Cd3Hg2S4Se [Imm2]
functional: DFT-PBEsol
E_f: -0.32 eV atom⁻¹

Co6W [No. 139]
functional: TM
remark: doubtful
D(E) averaged from about 0.2 eV below to about 0.2 eV above E_F: 1.006 states/eV per atom

CrCaH6 [No. 148]
functional: r2SCAN+rVV10
E_f: -0.01 eV atom⁻¹

Co4Ir3Ru [No. 12], 120° spiral spin structure
functional: DFT-PBEsol
remark: doubtful
net spin moment: 0.00 Bohr magnetons per atom

CuAl5 [P-3m1]
functional: MACE-MPA-0 (machine-learned potential)
E_f: -0.04 eV atom⁻¹

ZrMo2O8 [P-3m1], at 4.5 GPa
functional: DFT-HSE06
theoretical smallest direct gap: 4.453 eV

ordered Ag2GeS2Te0.5Se0.5 [No. 8]
functional: DFT-r2SCAN
remark: doubtful
directional harmonic mean hole mass ⟨1/m_h*⟩⁻¹: 0.269 m_0

Mn3Sn [Fm-3m], -1.5% uniaxial strain along [001]
functional: DFT-HSE06
remark: not the ground state; doubtful
average volume per atom: 18.1 Å³ per atom
observed: unstrained Mn3Sn (P63/mmc): volume = 15.77 Å³/atom (diffraction)

Cr3Mn [Cmcm]
functional: PET-OMat-S (machine-learned potential)
isotropic shear modulus μ (Hill approximation): 108.7 GPa
polycrystalline Young's modulus (Hill): 272.9 GPa
Poisson's ratio ν_H in the Hill approximation: 0.255
longitudinal sound speed in the polycrystalline material: 6.564 km s⁻¹
transverse acoustic velocity v_T in polycrystalline form: 3.763 km s⁻¹
elastic Debye temperature θ_D: 552.9 K

NiAs-type SnPt [No. 194]
functional: HISS+SOC
theoretical VBM–CBM gap: 0.00 eV
observed: band gap = 0 eV (B8_1, a metal, no gap)

CdBe3S4 [No. 215]
functional: DFT-PBEsol
volumetric mass density: 3.347 g/cm3
average nearest-neighbor distance: 2.182 Å
lattice parameter a: 5.102 Å
⟨d⟩ from the Cd site to its 4 NNs: 2.425 Å

BiInSe2 [No. 8]
functional: DFT-r2SCAN
E − E(R3m order, 40% unlike pairs): -6.890 meV/atom

AlRu5Ti4 [No. 123]
functional: TM
D(E) averaged from about 0.2 eV below to about 0.2 eV above E_F: 0.265 states/eV per atom

LaAu2Si2 [P4/nmm]
functional: DFT-HSE06
average volume per atom: 19.6 Å³ per atom
observed: LaAu2Si2 (I4/mmm): volume = 19.15 Å³/atom (diffraction)

GaCr [No. 221], [111] axis strained uniaxially by +0.8%
functional: DFT-PBEsol
average volume per atom: 13.8 Å³ per atom
observed: unstrained GaCr (R-3m): volume = 13.78 Å³/atom (diffraction)

HgSnSTe [P4/mmm], at 2 GPa
functional: DFT-PBEsol
theoretical VBM–CBM gap: 0.00 eV